Computed values

Calculations on TlCl (Fm-3m) with GGA-PBEsol yield a calculated direct band gap of 2.360 eV. As measured, TlCl (CsCl structure, Pm-3m) has a smallest direct gap of 3.41 eV (4.2 K, X6+ to X6-).
With GGA-PBE, we obtain for B2NP(11-20) (R3m) (d_slab = 7.2 Å) a calculated direct band gap of 0.796 eV.
With HSE06@PBE, we obtain for ordered Mg0.5Zn0.5O (P3m1) a calculated direct band gap of 3.474 eV. In the lab, Mg0.5Zn0.5O (alloy, P63mc) shows a band gap of 4.5 eV (film).
With optB86b-vdW, we obtain for a free-standing 2D crystal of GeSb2Se4 (R3m) (1 monolayer) (remark: doubtful: the gap is so narrow that the bands may be crossed or inverted) a calculated direct band gap of 0.394 eV.
With HSE06@PBE, we obtain for ordered Ge0.5Si0.5O2(1 0 0) (P-421m) (d_slab = 4.3 Å) a calculated direct band gap of 4.993 eV.
With GGA-PBE, we obtain for ordered Ga0.2Al0.8As(1 0 0) (Imm2) (d_slab = 8.0 Å) a calculated direct band gap of 1.152 eV.
With HSE06@PBE, we obtain for a (11-20) slab of yttrium monoaluminate (~11 Å thick, outermost O replaced by Se) a calculated direct band gap of 3.893 eV.
With SCAN, we obtain for rutile hafnium(IV) oxide (P42/mnm) a calculated direct band gap of 4.244 eV. Experiment gives HfO2 (monoclinic, P21/c) a smallest direct gap of 5.61 eV (powder, 300 K, diffuse reflectance).